Task: estimate the r²SCAN result for Ta4Si3 (space group Cmcm).
Answer: average volume per atom 15.7 Å³/atom

Task: estimate the r2SCAN+U result for SrZnNiO3 (space group C2/m).
Answer: average volume per atom 12.1 Å³/atom

Q: What does r²SCAN give for CoP2 (space group P21212)?
A: The average volume per atom is 13.0 Å³/atom.

Q: What does r²SCAN give for Sr2Mg3O5 (space group Cmcm)?
A: The average volume per atom is 13.6 Å³/atom.

Q: What does r²SCAN give for monoclinic Sc2LaN3 (space group C2/m)?
A: The average volume per atom is 13.5 Å³/atom.

Q: What does r2SCAN+rVV10 give for monoclinic Al2FeZnTe6 (space group P2)?
A: The average volume per atom is 28.9 Å³/atom.

Task: estimate the r²SCAN result for triclinic ZrGdO4 (space group P-1).
Answer: average volume per atom 13.0 Å³/atom

Task: estimate the r²SCAN result for MnFe4IrGa2 (space group Pmm2).
Answer: average volume per atom 12.9 Å³/atom

Q: What does r²SCAN give for monoclinic Ru2VB (space group P2_1/c)?
A: The average volume per atom is 11.3 Å³/atom.

Task: estimate the r²SCAN result for monoclinic Cu2NiZr (space group Pm).
Answer: average volume per atom 13.8 Å³/atom

Task: estimate the r²SCAN result for orthorhombic Ga2ScN3 (space group Pmn2_1).
Answer: average volume per atom 11.6 Å³/atom

Q: What does r²SCAN give for monoclinic hafnia (space group P2_1/c)?
A: The average volume per atom is 11.5 Å³/atom.
In experiments on it, the volume is 11.53 Å³/atom (diffraction).

Task: estimate the GGA-PBEsol result for cubic AlZnCo2 (space group Fm-3m).
Answer: average volume per atom 11.3 Å³/atom

Task: estimate the r2SCAN+rVV10 result for Rb4Ge3SiTe6 (space group P21).
Answer: average volume per atom 37.0 Å³/atom

Q: What does r²SCAN give for Ti2TcO6 (space group P-31m)?
A: The average volume per atom is 10.4 Å³/atom.

Q: What does GGA-PBEsol give for monoclinic Pd3FeSi2 (space group P2_1/m)?
A: The average volume per atom is 13.3 Å³/atom.

Task: estimate the HSE result for Na3LaOs2Si2O12 (space group Pn-3).
Answer: average volume per atom 10.1 Å³/atom

Q: What does r²SCAN give for Be15SiB2C6 (space group P-4m2)?
A: The average volume per atom is 7.2 Å³/atom.

Task: estimate the r²SCAN result for Cu2Mg2O3 (space group P4/mmm).
Answer: average volume per atom 10.6 Å³/atom

Q: What does r2SCAN+rVV10 give for monoclinic HfInPSe6 (space group P2_1/c)?
A: The average volume per atom is 28.0 Å³/atom.

Q: What does r²SCAN give for tetragonal IrFe3Ba2As4 (space group P4/nmm)?
A: The average volume per atom is 21.4 Å³/atom.

Q: What does r²SCAN give for tetragonal GaInCu2S4 (space group I-42m)?
A: The average volume per atom is 19.8 Å³/atom.

Q: What does r²SCAN give for monoclinic InCuBa2S4 (space group P2_1/c)?
A: The average volume per atom is 27.3 Å³/atom.

Q: What does r²SCAN give for Cu2Al2O5 (space group P-1)?
A: The average volume per atom is 9.8 Å³/atom.